First-principles data

Q: What does HSE06 hybrid DFT give for PbS2 [Pnnm]?
A: The volume is 28 Å³/atom.

Q: What does HSE06 hybrid DFT give for InAl2GaAs2Sb2 [Pm]?
A: The volume is 27 Å³/atom.

Task: estimate the DFT-LDA result for InSiTe$_3$ [P$\bar{3}$1m].
Answer: volume 29 Å³/atom

Task: estimate the HSE06 hybrid DFT result for BiO$_8$Sr$_3$V [R3m].
Answer: volume 16 Å³/atom

Q: What does DFT (PBEsol) give for ordered Cd$_{0.75}$Zn$_{0.25}$S [R3m]?
A: The volume is 23 Å³/atom.

Task: estimate the DFT-LDA result for ordered In$_{0.5}$Ga$_{1.5}$CuO$_3$ [C2/m].
Answer: volume 11 Å³/atom

Task: estimate the DFT (PBEsol) result for La$_4$Li$_2$Pd$_3$Pt$_3$ [I4/mmm].
Answer: volume 20 Å³/atom

Q: What does r2SCAN meta-GGA give for TiW$_3$ [Ama2]?
A: The volume is 16 Å³/atom.

Q: What does DFT (PBEsol) give for L10 PtV (biaxially strained by -2% in the (001) plane)?
A: The volume is 13 Å³/atom.
When unstrained PtV (P4/mmm) is measured, the volume is 14.08 Å³/atom (diffraction).

Q: What does r²SCAN+D3(BJ)-ATM give for CaTe$_4$Zn$_3$ [Pm]?
A: The volume is 32 Å³/atom.

Q: What does optB88-vdW give for TeSe2 [C2] (at 8 GPa)?
A: The volume is 24 Å³/atom.

Task: estimate the r2SCAN meta-GGA result for Au$_2$Si$_2$Y [I4/mmm].
Answer: volume 18 Å³/atom

Q: What does r2SCAN meta-GGA give for lithium gallium disulfide [P$\bar{4}$m2]?
A: The volume is 20 Å³/atom.
When LiGaS2 (Pna21) is measured, the volume is 20.01 Å³/atom (diffraction).

Q: What does rev-vdW-DF2 give for V2GeN [P63/mmc]?
A: The volume is 12 Å³/atom.

Task: estimate the rev-vdW-DF2 result for AlSCl [C2/m].
Answer: volume 24 Å³/atom

Task: estimate the rMS-RPBEl result for ordered Ge$_{0.5}$Si$_{1.5}$C$_3$ [Cm].
Answer: volume 10 Å³/atom

Task: estimate the r²SCANh result for Mg5ZnS2Se2Te2 [P1].
Answer: volume 26 Å³/atom

Q: What does DFT (PBEsol) give for Na$_2$PtSe$_2$ [Cmc2$_1$] (-1.2% strain applied along the [010] axis)?
A: The volume is 22 Å³/atom.

Q: What does HSE06 hybrid DFT give for CScY [P2/m]?
A: The volume is 20 Å³/atom.

Task: estimate the optB88-vdW result for MgRh$_3$V$_2$ [P4/mmm].
Answer: volume 14 Å³/atom

Q: What does DFT (PBEsol) give for LaMnCoP2 [I-4m2]?
A: The volume is 15 Å³/atom.

Task: estimate the DFT (PBEsol) result for zinc-blende mercury(II) telluride (biaxially strained by -4.5% in the (001) plane).
Answer: volume 33 Å³/atom
Experimentally, unstrained HgTe (F-43m) has a volume of 34.01 Å³/atom (diffraction).

Q: What does DFT-LDA give for AlMo [P6$_3$/mmc]?
A: The volume is 15 Å³/atom.

Q: What does DFT (PBEsol) give for tungstia [P$\bar{4}$2$_1$m] (biaxially strained by -0.75% in the (001) plane) (remark: doubtful: the cell's symmetry or starting geometry may have kept it from a lower structure)?
A: The volume is 14 Å³/atom.
When unstrained WO3 (P21/c) is measured, the volume is 13.24 Å³/atom (diffraction).

Task: estimate the r2SCAN meta-GGA result for AgAlAuY [Imm2].
Answer: volume 20 Å³/atom

Task: estimate the SevenNet-l3i5 (machine-learned potential) result for B$_2$FeRe [Amm2].
Answer: volume 9 Å³/atom

Task: estimate the HSE06 hybrid DFT result for ordered Al$_{0.5}$In$_{0.25}$Ga$_{0.25}$As$_{0.25}$Sb$_{0.75}$ [Amm2].
Answer: volume 29 Å³/atom

Task: estimate the DFT (PBEsol) result for ScSbO4 [Cmmm] (+0.8% uniaxial strain along [010]).
Answer: volume 12 Å³/atom

Q: What does r2SCAN meta-GGA give for iron digermanide [Fmmm]?
A: The volume is 14 Å³/atom.

Q: What does HSE06 hybrid DFT give for CoCN2 [P63/mmc]?
A: The volume is 9 Å³/atom.

Task: estimate the HSE06+D3 result for CrAlO2Cl2 [Pmm2].
Answer: volume 16 Å³/atom

Task: estimate the PET-OMat-S (machine-learned potential) result for Ba$_2$GeTe$_4$ [P2$_1$/m].
Answer: volume 40 Å³/atom